Calculated properties

Calculations on rhombohedral ordered In0.25Ga0.5Al0.25As (R3m) with SevenNet-0 (machine-learned potential) yield an average volume per atom of 25.1 Å³/atom. With HSE06 hybrid DFT, we obtain for monoclinic Li3PSe3S (Cm) a minimum optical phonon frequency ω_min at the Γ point (imaginary modes negative) of 65.22 cm-1. Calculations on TiAg (P-6m2) (1 + 1 superlattice) with r2SCAN meta-GGA yield a density of electronic states g(E) within roughly 0.4 eV on either side of the Fermi level of 1.167 states/eV per atom, a directionally averaged bare plasma frequency of 4.340 eV, an unscreened plasma energy in the basal plane of 4.364 eV, a free-carrier plasma energy in the c direction of 4.292 eV, a (ρλ)_avg over directions of 8.681 10⁻¹⁶ Ω m² and an in-plane ρ_0 × λ (⊥ c) of 8.627 10⁻¹⁶ Ω m². Calculations on rhombohedral BiSbAs2 (R3m) (uniaxial [1-100] strain of +0.5%) with DFT-LDA yield a minimum optical phonon frequency ω_min at the Γ point (imaginary modes negative) of 50.76 cm-1. With MACE-MPA-0+D3(BJ) (machine-learned potential), we obtain for Ca2AsPS6 (R3) (+0.5% biaxial strain in the (0001) plane) a minimum optical phonon frequency ω_min at the Γ point (imaginary modes negative) of 58.18 cm-1. Calculations on tetragonal Hf-Cu-Ga compound HfCu6Ga (P4/mmm) with PET-OMat-S (machine-learned potential) yield a minimum optical phonon frequency ω_min at the Γ point (imaginary modes negative) of 82.87 cm-1. Calculations on orthorhombic potassium sodium iodide (K2NaI3) (Immm) with vdW-DF yield a calculated band gap E_g of 3.90 eV. With HSE06 hybrid DFT, we obtain for monoclinic cadmium mercury selenide (Cd2HgSe3) (Cc) (ε_biax = +1.5% in the (001) plane, all other strains zero) a calculated band gap E_g of 0.83 eV. Calculations on monoclinic Mn-Fe-Pt compound MnFe2Pt3 (P2/m) with r2SCAN meta-GGA (remark: not the ground state) yield an enthalpy of formation of -0.43 eV per atom. Calculations on MnIrCoGe (F-43m) (at 3 GPa) with HSE06 hybrid DFT yield an average volume per atom of 13.1 Å³/atom. Calculations on trigonal Co-Ni-Pt compound CoNi3Pt2 (P3m1) with HSE06 hybrid DFT yield a calculated band gap E_g of 0.00 eV. Calculations on rhombohedral silver gold selenide (Ag3AuSe2) (R-3c) with MS2 (remark: doubtful: it includes the strain energy of another functional's geometry) yield an enthalpy of formation of 0.05 eV per atom. Measurements on Ag3AuSe2 (I4132) find a formation enthalpy of -77 kJ/mol (at 298 K, by galvanic cell measurements).